Calculated properties

PET-MAD-S 1.6 (machine-learned potential) gives CdZn2S2Se (space group C222) (+1.5% biaxial strain in the (001) plane) (remark: without LO-TO splitting) a highest zone-center phonon frequency of 312 cm-1. HSE06 predicts that GeSiC (space group P3m1, No. 156) (at 6 GPa) has a volume of 13 Å³/atom. PBEsol gives cubic BaSnO3 (space group Pm-3m) a bulk modulus of 152 GPa. Experiment gives it a bulk modulus of 146 GPa (cubic, ceramic). r²SCAN+SOC predicts that TaZrN (space group P4/nmm, No. 129) has a calculated band gap of 0.0 eV. PET-OMAD-S (machine-learned potential) predicts that ordered In0.5Ga0.25Al0.25As (space group P-4m2, No. 115) (remark: without LO-TO splitting) has a highest zone-center phonon frequency of 348 cm-1. BEEF-vdW predicts that InAg5 (space group R32, No. 155) has a formation energy of 0.0 eV/atom. SOGGA11 gives Al4N3P (space group Cm, No. 8) a volume of 12 Å³/atom. BEEF-vdW predicts that ZrWS2Se2 (space group P3m1, No. 156) ((0001)-plane biaxial strain: +1.6%, cell clamped out of plane) has a density of states within about 0.2 eV of the Fermi level of 0.312 states/eV per atom, an energy relative to the unstrained cell of 6.496 meV/atom and a mean in-plane stress, positive in tension of 2.786 GPa. GW (G0W0@PBE) predicts that cubic TaKO3 (+2.4% [001] uniaxial strain, lateral dimensions fixed) has a calculated band gap of 3.3 eV. Experiment gives TaKO3 (Pm-3m) a band gap of 3.5 eV (n-type). PET-MAD-S 1.6 (machine-learned potential) gives Ga2AgSbSe2 (space group I-4m2, No. 119) a bulk modulus of 50 GPa. PET-OMAD-S (machine-learned potential) gives ordered Sn0.4Si0.6 (space group Imm2, No. 44) (at 1.5 GPa) a lowest optical phonon at the zone centre (negative if imaginary) of 36.05 cm⁻¹. N12 predicts that AgAlTi2 (space group P4/mmm, No. 123) has an elastic constant C44 of 94.47 GPa. WC predicts that PbHfO3 (space group R3m) (-0.75% biaxial strain in the (0001) plane) has an energy relative to the unstrained cell of 1.514 meV/atom and a mean in-plane stress, positive in tension of -2.131 GPa. optB88-vdW predicts that ThCaRb2Te4 (space group P2/m, No. 10) has a mean electron effective mass of 0.70 m_e. PET-MAD-S 1.6 (machine-learned potential) predicts that Ir2Zr2La (space group I4/mmm, No. 139) (at 3 GPa) has a volume of 22 Å³/atom. r2SCAN gives Tl2At3 (space group I41/amd, No. 141) a shear modulus (Hill average) of 5.98 GPa, a Young's modulus (Hill average) of 16.20 GPa, an elastic constant C11 of 33.54 GPa, an elastic constant C12 of 16.26 GPa, an elastic constant C13 of 9.34 GPa and an elastic constant C33 of 31.89 GPa. r2SCAN predicts that RuLaBa2O6 (space group P-1, No. 2) (remark: not the ground state) has a lowest optical phonon at the zone centre (negative if imaginary) of 45.03 cm⁻¹. r2SCAN gives CsNdS2 (space group R-3m) a volume of 31 Å³/atom. PBEsol+SOC gives RuBr3 (space group C2/m, No. 12) a largest spin moment on one atom of 0.718 μB and a largest orbital moment on one atom, in size of 0.143 μB. In experiments on RuBr3 (BiI3-type honeycomb, R-3), the ordered moment is 0.74 μB (for Ru, 3 K, neutron powder diffraction). LDA gives gamma-MoC (space group P-6m2) (+2% biaxial strain in the (0001) plane, other dimensions held) a density of states within about 0.2 eV of the Fermi level of 0.218 states/eV per atom, a mean Fermi velocity of 5.651 10⁵ m/s, an energy relative to the unstrained cell of 22.06 meV/atom and a mean in-plane stress, positive in tension of 16.79 GPa. LDA gives In2SnSe4 (space group R-3m, No. 166) a lowest optical phonon at the zone centre (negative if imaginary) of 19.18 cm⁻¹. PET-OMAD-S (machine-learned potential) gives CsVAs2 (space group Fd-3m) a volume of 36 Å³/atom. PBEsol gives InAu2Ag (space group P4/mmm, No. 123) a formation energy of -0.1 eV/atom. vdW-DF2 gives InSbGeSe4 (space group R3m, No. 160) a formation energy of -0.4 eV/atom. LC-ωPBE gives Pb6CdSe7 (space group I4/mmm) a calculated smallest direct gap of 4.768 eV. revM11 predicts that BaSr2NiO4 (space group C2/c) has a calculated band gap of 9.1 eV. LDA gives Si2Te3S (space group C2) a volume of 28 Å³/atom. PBEsol gives ZnNiRuTa (space group F-43m, No. 216) (remark: without LO-TO splitting) a highest zone-center phonon frequency of 212 cm-1. r2SCAN gives La2CuAl (space group Pmm2) a density of states within about 0.2 eV of the Fermi level of 0.708 states/eV per atom, a mean Fermi velocity of 3.048 10⁵ m/s, a Drude plasma energy (mean over directions) of 3.103 eV and a resistivity times mean free path, ρλ (mean over directions) of 20.04 10⁻¹⁶ Ω m². HSE06 predicts that Nb4Pt (space group C2/m) has a density of states within about 0.2 eV of the Fermi level of 0.623 states/eV per atom. ωB97X predicts that Sr2SbAsH2 (space group Pm, No. 6) (remark: doubtful: it includes the strain energy of another functional's geometry) has an energy of mixing from SrAsH and SrSbH in the P21/m structure of 21.05 meV/atom. PBEsol predicts that AuNaCs2O (space group P4/mmm, No. 123) has a calculated smallest direct gap of 0.517 eV.